Computed values

formula	space group	theory	mean atomic volume [Å3/atom]	experimental value
Ga2Se5	C2/m	r2SCAN+D3(BJ)	24.9	-
B2Si2Ge2AsP	P-4	PET-OMat-S (machine-learned potential)	16.8	-
NbMo4Cr	P4/mmm	MACE-MPA-0 (machine-learned potential)	15.5	-
NaLuO2	I41/amd	HSE06	13.0	-
NbCo2	Cmcm	PBEsol	12.3	NbCo2 (Fd-3m): volume 12.95 Å³/atom (diffraction)
Sc5In2Al	I4/mmm	PBEsol	21.4	-
ordered Mg0.5Zn0.5Pt3	Fm-3m	PBEsol	14.7	-
Au2AsPO8	P-4	MACE-MPA-0 (machine-learned potential)	14.1	-